Within PET-OMat-S (machine-learned potential), trigonal ordered Zr0.5Ti0.5C (#164) (remark: without LO-TO splitting) is found to have an ω_max(Γ) of 612 cm⁻¹. Ti2RuSi2 (Immm) (+1.6% biaxial strain in the (001) plane) was studied in PBEsol (remark: without LO-TO splitting), where its ω_max(Γ) equals 474 cm⁻¹. Within HSEsol, cubic ZrCuIn (#216) (remark: without LO-TO splitting) is found to have an ω_max(Γ) of 222 cm⁻¹. Na2BiSbSe4 (P2/m) was studied in r2SCAN (remark: without LO-TO splitting), where its ω_max(Γ) equals 182 cm⁻¹. delafossite copper(I) gallium oxide (#166) ((10-10)-plane biaxial strain: +0.5%) was studied in LDA (remark: without LO-TO splitting), where its ω_max(Γ) equals 732 cm⁻¹. When unstrained CuGaO2 (rhombohedral delafossite, R-3m) is measured, the highest zone-centre phonon is 729 cm⁻¹ (Raman spectroscopy). Within PBEsol, HfFeIrIn (F-43m) (remark: without LO-TO splitting) is found to have an ω_max(Γ) of 213 cm⁻¹. Within r2SCAN, orthorhombic Cu2HgGeSe2Te2 (#42) (+1.6% biaxial strain in (010), no Poisson relaxation) (remark: without LO-TO splitting) is found to have an ω_max(Γ) of 230 cm⁻¹. orthorhombic Ga2BiAsO8 (#65) (using the Ga2BiSbO8 cell parameters) was studied in PBEsol (remark: doubtful: differences from other cells or methods may come from unequal k-meshes, smearings or other settings; without LO-TO splitting), where its ω_max(Γ) equals 669 cm⁻¹. Within PBEsol, monoclinic Sr2ScNbO6 (#12) (under +1.2% shear between [001] and [010]) (remark: without LO-TO splitting) is found to have an ω_max(Γ) of 806 cm⁻¹. tetragonal Cd2SnSiP4 (#121) was studied in PBEsol (remark: without LO-TO splitting), where its ω_max(Γ) equals 471 cm⁻¹. Within r2SCAN, WCo2 (Cmcm) (remark: without LO-TO splitting) is found to have an ω_max(Γ) of 268 cm⁻¹. Within r2SCAN, Cd5S3Se2 (I-4m2) (-1% uniaxial strain along [001]) (remark: without LO-TO splitting) is found to have an ω_max(Γ) of 279 cm⁻¹. Within PET-MAD-S 1.6 (machine-learned potential), tetragonal LaRuSi3 (#107) (remark: without LO-TO splitting) is found to have an ω_max(Γ) of 354 cm⁻¹. Within PBEsol, orthorhombic Mg2Zn3Se4Te (#44) (remark: without LO-TO splitting) is found to have an ω_max(Γ) of 328 cm⁻¹. Within PBEsol, Sc2InN3 (I4/mmm) (remark: without LO-TO splitting) is found to have an ω_max(Γ) of 573 cm⁻¹. Within HSE06, tetragonal Cu2InAlSe4 (#82) (+1.5% biaxial strain in (001), no Poisson relaxation) (remark: without LO-TO splitting) is found to have an ω_max(Γ) of 338 cm⁻¹. cubic Rh3Ir (#221) (+1.5% uniaxial deformation along [001]) was studied in r2SCAN (remark: without LO-TO splitting), where its ω_max(Γ) equals 225 cm⁻¹. Within PET-MAD-S 1.6 (machine-learned potential), monoclinic Cu2SiSTeSe (#4) (remark: without LO-TO splitting) is found to have an ω_max(Γ) of 417 cm⁻¹. rhombohedral BaMgCu2 (#160) was studied in PBEsol (remark: without LO-TO splitting), where its ω_max(Γ) equals 228 cm⁻¹. tetragonal BeCdGe2As4 (#82) (-1% uniaxial deformation along [001]) was studied in PET-OMat-S (machine-learned potential) (remark: without LO-TO splitting), where its ω_max(Γ) equals 467 cm⁻¹. rhombohedral CdGaAsS (#160) was studied in LDA (remark: without LO-TO splitting), where its ω_max(Γ) equals 323 cm⁻¹. Within HSE06, MgPb3S4 (C2/m) (remark: without LO-TO splitting) is found to have an ω_max(Γ) of 262 cm⁻¹. Fr2MoCuI6 (Fm-3m) (at 1 GPa) was studied in HSE06 (remark: not the ground state; without LO-TO splitting), where its ω_max(Γ) equals 178 cm⁻¹. tetragonal CaIr2SiPb (#107) was studied in r2SCAN (remark: without LO-TO splitting), where its ω_max(Γ) equals 390 cm⁻¹.